First-principles data

Crystal  Symmetry  System  Theory  Result  observed
Al$_{3}$GaP$_{4}$  Pmn2$_{1}$, #31  -  r2SCAN meta-GGA  calculated largest spacing between adjacent energy levels near the Fermi level 1.793 eV; calculated E$_{gap}$ (HOMO-LUMO) 1.793 eV  -
(100) Al$_{2}$AsGa$_{3}$P$_{4}$ surface  Imm2, #44  7.9 Å thick  HSE06@PBE  ionisation energy 5.9 eV  -
(110) NiW surface  P4/mmm, #123  7.5 Å thick  DFT (PBEsol)  D(E) averaged from about 0.2 eV below to about 0.2 eV above E$_{F}$ 0.921 states/eV per atom  -
CSi  Ama2, #40  -  DFT (PBEsol)  E$_{f}$ 0.7 eV/atom  CSi (F-43m): formation enthalpy = -73.1 kJ/mol, or -0.379 eV per atom (give or take 0.033, at 298 K)
Li$_{3}$PS$_{2}$Se$_{2}$  Fmm2, #42  -  DFT (PBE)  cell length a 8.157 angstrom; b-axis lattice constant 8.193 angstrom; lattice parameter c 10.35 angstrom; density ρ 2.631 g cm⁻³; average nearest-neighbour interatomic distance 2.268 angstrom; shortest interatomic distance 2.073 angstrom  -
(100) HfO$_{4}$Zr surface  Pmmn, #59  7.1 Å thick  DFT (PBE)  ionisation energy 5.9 eV  -
GeO$_{7}$SiY$_{2}$  Cm, #8  chlorine-on-oxygen substitution (ClO) (site 1 of 5), 1 of 21 replaced  DFT (PBE)  ΔE$_{sub}$ 3.8 eV  -
NbTi3C4  R-3m  neutral C vacancy (next to 3 Nb and 3 Ti), 32-atom cell, from the pure elements  MACE-MPA-0 (machine-learned potential)  energy of formation 0.6 eV  -
Sb$_{2}$Te$_{3}$  R$\bar{3}$m, #166  nanosheet, layer count 1  DFT-LDA  CBM depth below vacuum 4.4 eV  -
(001) GeSn surface  Pmma, #51  film thickness: 18.8 Å, termination: H  rVV10  vacuum work function 4.7 eV  -
(111) fluorite-type PtSn$_{2}$ surface  -  7.4 Å thick  WC  D(E) averaged from about 0.2 eV below to about 0.2 eV above E$_{F}$ 0.514 states/eV per atom  -
LaPt$_{5}$  P6/mmm, #191  -  DFT (PBEsol)  D(E) averaged from about 0.4 eV below to about 0.4 eV above E$_{F}$ 0.672 states/eV per atom  -